DFT results

Formula  Space group  Case  Functional  Remark  Result  experiment
Hf₂PtNiSi₂  R3m  -  PET-OMat-S (machine-learned potential)  -  modulus of rigidity (Hill average) 80.20 GPa; Hill-averaged Young's modulus 205.6 GPa; elastic constant C11 264.7 GPa; elastic constant C12 110.1 GPa; elastic constant C13 97.90 GPa; elastic constant C33 271.5 GPa  -
GaTlF₆  R-3  -  PET-MAD-S 1.6 (machine-learned potential)  -  modulus of rigidity (Hill average) 25.26 GPa; Hill-averaged Young's modulus 60.58 GPa; elastic constant C11 59.90 GPa; elastic constant C12 0.64 GPa; elastic constant C13 31.34 GPa; elastic constant C33 85.06 GPa  -
IrRu  P-3m1  -  SevenNet-l3i5 (machine-learned potential)  -  modulus of rigidity (Hill average) 98.54 GPa; Hill-averaged Young's modulus 269.4 GPa; elastic constant C11 463.1 GPa; elastic constant C12 270.8 GPa; elastic constant C13 265.5 GPa; elastic constant C33 510.1 GPa  -
ZnSiO3  R-3c  -  rigid-ion Morse (force field)  -  modulus of rigidity (Hill average) 102.2 GPa; Hill-averaged Young's modulus 270.1 GPa; elastic constant C11 451.9 GPa; elastic constant C12 264.7 GPa; elastic constant C13 102.9 GPa; elastic constant C33 442.7 GPa  -
Ni₄IrCu₂  C2/m  -  PET-OMat-S (machine-learned potential)  -  modulus of rigidity (Hill average) 84.29 GPa; Hill-averaged Young's modulus 220.8 GPa; Poisson's ratio ν_H in the Hill approximation 0.310; longitudinal sound velocity v_l (polycrystalline) 5.212 km/s; shear sound speed (polycrystalline) 2.735 km/s; θ_D from the mean sound velocity 401.6 K  -
ordered Mg₀.₂₅Hg₀.₇₅S₀.₂₅Te₀.₇₅  Amm2  -  GGA-PBEsol  -  modulus of rigidity (Hill average) 12.47 GPa; Hill-averaged Young's modulus 34.12 GPa; Poisson's ratio ν_H in the Hill approximation 0.368; longitudinal sound velocity v_l (polycrystalline) 2.965 km/s; shear sound speed (polycrystalline) 1.356 km/s; θ_D from the mean sound velocity 143.6 K  -
LiAgC2  P-6m2  -  PBEsol+D3(BJ)  -  modulus of rigidity (Hill average) 20.55 GPa; Hill-averaged Young's modulus 54.31 GPa; elastic constant C11 39.08 GPa; elastic constant C12 28.17 GPa; elastic constant C13 1.60 GPa  -
Mg₆Ni₂Ag  P-3m1  in the Mg₆Ir₂Ag lattice  MACE-MPA-0 (machine-learned potential)  -  modulus of rigidity (Hill average) 20.18 GPa; Hill-averaged Young's modulus 54.68 GPa; elastic constant C11 103.5 GPa; elastic constant C12 54.85 GPa; elastic constant C13 34.33 GPa; elastic constant C33 111.5 GPa  -
SeO2  Fm-3m  -  rev-vdW-DF2  -  modulus of rigidity (Hill average) 56.44 GPa; Hill-averaged Young's modulus 152.8 GPa; Poisson's ratio ν_H in the Hill approximation 0.353; longitudinal sound velocity v_l (polycrystalline) 6.641 km/s; shear sound speed (polycrystalline) 3.164 km/s  -
VSn₂O₆  P4₂/mnm  -  PET-OMat-S (machine-learned potential)  not the ground state  modulus of rigidity (Hill average) 88.52 GPa; Hill-averaged Young's modulus 229.5 GPa; elastic constant C11 231.0 GPa; elastic constant C12 162.3 GPa; elastic constant C13 138.0 GPa; elastic constant C33 371.6 GPa  -
TaNiGa  P-62m  -  SevenNet-l3i5 (machine-learned potential)  doubtful: it relaxed to a cell whose proportions differ from the given one's by over 8%  modulus of rigidity (Hill average) 36.77 GPa; Hill-averaged Young's modulus 103.5 GPa; elastic constant C11 208.9 GPa; elastic constant C12 160.3 GPa; elastic constant C13 181.8 GPa; elastic constant C33 245.3 GPa  -
MnCo4Al5  P4/mmm  -  SevenNet-0 (machine-learned potential)  -  modulus of rigidity (Hill average) 75.73 GPa; Hill-averaged Young's modulus 199.4 GPa; elastic constant C11 242.5 GPa; elastic constant C12 154.4 GPa; elastic constant C13 151.9 GPa; elastic constant C33 232.9 GPa  -
VCo₃Pd₂  C2/m  -  PET-OMat-S (machine-learned potential)  -  modulus of rigidity (Hill average) 84.90 GPa; Hill-averaged Young's modulus 219.0 GPa; Poisson's ratio ν_H in the Hill approximation 0.290; longitudinal sound velocity v_l (polycrystalline) 5.453 km/s; shear sound speed (polycrystalline) 2.967 km/s; θ_D from the mean sound velocity 423.0 K  -
Pd₃Zn₈  C2/m  -  PET-OMat-S (machine-learned potential)  -  modulus of rigidity (Hill average) 35.08 GPa; Hill-averaged Young's modulus 95.26 GPa; Poisson's ratio ν_H in the Hill approximation 0.357; longitudinal sound velocity v_l (polycrystalline) 4.248 km/s; shear sound speed (polycrystalline) 2.001 km/s; θ_D from the mean sound velocity 274.9 K  -
ScCuOTe  R-3m  -  SevenNet-0 (machine-learned potential)  -  modulus of rigidity (Hill average) 24.99 GPa; Hill-averaged Young's modulus 68.08 GPa; elastic constant C11 99.48 GPa; elastic constant C12 65.86 GPa; elastic constant C13 70.20 GPa; elastic constant C33 143.6 GPa  -
Ti₂CoAl  I4/mmm  -  EAM (force field)  doubtful: it relaxed to a cell whose proportions differ from the given one's by over 8%  modulus of rigidity (Hill average) 33.79 GPa; Hill-averaged Young's modulus 92.16 GPa; elastic constant C11 149.0 GPa; elastic constant C12 87.55 GPa; elastic constant C13 104.9 GPa; elastic constant C33 122.0 GPa  -
Ba3ZnSe4  R-3c  -  GGA-PBEsol  -  modulus of rigidity (Hill average) 20.88 GPa; Hill-averaged Young's modulus 53.16 GPa; elastic constant C11 76.44 GPa; elastic constant C12 26.09 GPa; elastic constant C13 19.68 GPa  -
Ta₃Hf₂W₃  Immm  -  PET-OMat-S (machine-learned potential)  -  modulus of rigidity (Hill average) 51.33 GPa; Hill-averaged Young's modulus 140.3 GPa; Poisson's ratio ν_H in the Hill approximation 0.367; longitudinal sound velocity v_l (polycrystalline) 3.839 km/s; shear sound speed (polycrystalline) 1.760 km/s; θ_D from the mean sound velocity 224.6 K  -
NaPbCoH₆  Cm  -  MACE-MPA-0 (machine-learned potential)  doubtful: it relaxed to a cell whose proportions differ from the given one's by over 8%  modulus of rigidity (Hill average) 9.28 GPa; Hill-averaged Young's modulus 23.85 GPa; Poisson's ratio ν_H in the Hill approximation 0.285; longitudinal sound velocity v_l (polycrystalline) 2.670 km/s; shear sound speed (polycrystalline) 1.463 km/s; θ_D from the mean sound velocity 208.9 K  -
Nb₃Si₂  P4/mbm  -  PET-OMat-S (machine-learned potential)  -  modulus of rigidity (Hill average) 93.50 GPa; Hill-averaged Young's modulus 240.5 GPa; elastic constant C11 298.4 GPa; elastic constant C12 161.7 GPa; elastic constant C13 120.3 GPa; elastic constant C33 290.2 GPa  -
Fe₃Co₄Ga  P4/mmm  -  MACE-MPA-0 (machine-learned potential)  -  modulus of rigidity (Hill average) 105.5 GPa; Hill-averaged Young's modulus 270.3 GPa; elastic constant C11 377.9 GPa; elastic constant C12 77.21 GPa; elastic constant C13 163.1 GPa; elastic constant C33 285.4 GPa  -
GaAl₄BP₆  P3m1  in the GaAl₄BAs₆ lattice  r²SCAN  -  modulus of rigidity (Hill average) 46.37 GPa; Hill-averaged Young's modulus 109.2 GPa; elastic constant C11 114.3 GPa; elastic constant C12 34.47 GPa; elastic constant C13 15.23 GPa  -
Hf₄AuCu₂Ga  R-3m  -  MACE-MPA-0 (machine-learned potential)  -  modulus of rigidity (Hill average) 32.84 GPa; Hill-averaged Young's modulus 90.47 GPa; elastic constant C11 200.4 GPa; elastic constant C12 103.4 GPa; elastic constant C13 73.61 GPa; elastic constant C33 208.3 GPa  -
Co₃Ni₄Pt  P2/m  -  PET-OMat-S (machine-learned potential)  -  modulus of rigidity (Hill average) 94.91 GPa; Hill-averaged Young's modulus 243.4 GPa; Poisson's ratio ν_H in the Hill approximation 0.282; longitudinal sound velocity v_l (polycrystalline) 5.343 km/s; shear sound speed (polycrystalline) 2.942 km/s; θ_D from the mean sound velocity 432.7 K  -
Ge  P4₃2₁2  -  GFN1-xTB (tight binding)  -  modulus of rigidity (Hill average) 38.23 GPa; Hill-averaged Young's modulus 94.30 GPa; elastic constant C11 137.2 GPa; elastic constant C12 32.43 GPa; elastic constant C13 32.17 GPa; elastic constant C33 79.44 GPa  Ge (Fd-3m): shear modulus = 55.3 GPa, Young's modulus = 128 GPa
LuFeC2  P4/nmm  -  PET-OMat-S (machine-learned potential)  -  modulus of rigidity (Hill average) 96.94 GPa; Hill-averaged Young's modulus 248.8 GPa; elastic constant C11 323.6 GPa; elastic constant C12 135.7 GPa; elastic constant C13 106.2 GPa; elastic constant C33 380.6 GPa  -
MnFe₂PtCo₂  P4mm  -  MACE-MPA-0 (machine-learned potential)  -  modulus of rigidity (Hill average) 70.16 GPa; Hill-averaged Young's modulus 188.0 GPa; elastic constant C11 260.6 GPa; elastic constant C12 130.0 GPa; elastic constant C13 189.9 GPa; elastic constant C33 233.7 GPa  -
ordered Rb₀.₂₅Na₀.₇₅GaH  Pm  -  SevenNet-0 (machine-learned potential)  -  modulus of rigidity (Hill average) 6.22 GPa; Hill-averaged Young's modulus 16.22 GPa; Poisson's ratio ν_H in the Hill approximation 0.304; longitudinal sound velocity v_l (polycrystalline) 2.755 km/s; shear sound speed (polycrystalline) 1.463 km/s; θ_D from the mean sound velocity 176.9 K  -
Sr₂CrF₆  Cmce  -  SevenNet-0 (machine-learned potential)  -  modulus of rigidity (Hill average) 24.95 GPa; Hill-averaged Young's modulus 64.84 GPa; Poisson's ratio ν_H in the Hill approximation 0.299; longitudinal sound velocity v_l (polycrystalline) 4.668 km/s; shear sound speed (polycrystalline) 2.499 km/s; θ_D from the mean sound velocity 331.4 K  -
In₄SnSb₂Se  I-42m  -  vdW-DF-C09  -  modulus of rigidity (Hill average) 16.90 GPa; Hill-averaged Young's modulus 44.39 GPa; elastic constant C11 54.00 GPa; elastic constant C12 33.33 GPa; elastic constant C13 31.88 GPa; elastic constant C33 54.86 GPa  -
ordered Ti₂PtSi₁.₅Ge₀.₅  Amm2  -  MACE-MPA-0 (machine-learned potential)  -  modulus of rigidity (Hill average) 77.12 GPa; Hill-averaged Young's modulus 198.2 GPa; Poisson's ratio ν_H in the Hill approximation 0.285; longitudinal sound velocity v_l (polycrystalline) 5.593 km/s; shear sound speed (polycrystalline) 3.065 km/s; θ_D from the mean sound velocity 413.1 K  -
Fe₂BiO  I4₁/amd  -  CHGNet 0.3.0 (machine-learned potential)  -  modulus of rigidity (Hill average) 23.35 GPa; Hill-averaged Young's modulus 65.74 GPa; Poisson's ratio ν_H in the Hill approximation 0.408; longitudinal sound velocity v_l (polycrystalline) 4.385 km/s; shear sound speed (polycrystalline) 1.729 km/s; θ_D from the mean sound velocity 223.0 K  -